| compound | symmetry | system | theory | remark | top optical phonon [cm⁻¹] | lab value |
|---|---|---|---|---|---|---|
| ScCu2 | I4/mmm | (001) in-plane biaxial strain of +1.6%, no out-of-plane cell relaxation | PET-MAD-S 1.6 (machine-learned potential) | without LO-TO splitting | 245 | - |
| TiSnSi2O8 | Immm | - | SevenNet-0 (machine-learned potential) | without LO-TO splitting | 854 | - |
| anti-CdCl2-type dicesium oxide | R-3m | biaxially strained by -0.75% in the (0001) plane | PET-MAD-S 1.6 (machine-learned potential) | doubtful: it relaxed to a cell whose proportions differ from the given one's by over 8%; without LO-TO splitting | 267 | - |
| YScInN3 | P3m1 | - | GGA-PBEsol | without LO-TO splitting | 587 | - |
| carbon (C) | - | two-dimensional (2D) nanosheet, +1% in-plane uniaxial strain perpendicular to the shortest lattice vector, other dimensions fixed | PW91 | doubtful: the k-mesh, or the interpolation on it, may be too coarse; without LO-TO splitting | 1575 | - |
| BO2N | - | two-dimensional (2D) nanosheet, uniaxially strained in-plane by -0.5%, normal to a shortest lattice vector | SevenNet-0 (machine-learned potential) | without LO-TO splitting | 1046 | - |
| SrAgOF | P4/nmm | P = 2 GPa | GGA-PBE | without LO-TO splitting | 369 | - |
| Au4NF | P-43m | P = 10 GPa | GGA-PBEsol | without LO-TO splitting | 741 | - |
| TaGe | F-43m | - | PET-MAD-S 1.6 (machine-learned potential) | without LO-TO splitting | 236 | - |
| tetragonal BaTiO3 | P4mm | +2% biaxial strain in the (001) plane, other dimensions held | rigid-ion Morse (force field) | doubtful; without LO-TO splitting | 617 | unstrained BaTiO3 (tetragonal perovskite, P4mm): highest zone-centre phonon = 520 cm⁻¹ (powder, 300 K, Raman spectroscopy) |
| delafossite YCuO2 | R-3m | +1% axial strain along [0001] at fixed cross-section | GGA-PBE | without LO-TO splitting | 636 | - |
| Hf4C3Si | P6_3/mmc | - | PET-MAD-S 1.6 (machine-learned potential) | without LO-TO splitting | 650 | - |
| LiCrRu2 | Fm-3m | biaxially strained by +1% in the (001) plane | r²SCAN | without LO-TO splitting | 514 | - |
| MnLaYO4 | I4mm | - | SevenNet-0 (machine-learned potential) | doubtful: it relaxed to a cell whose proportions differ from the given one's by over 8%; without LO-TO splitting | 645 | - |
| B2NP | R3m | biaxially strained by -1% in the (0001) plane | GFN1-xTB (tight binding) | without LO-TO splitting | 963 | - |
| GaAl2SbAs2 | P3m1 | - | GGA-PBE | without LO-TO splitting | 353 | - |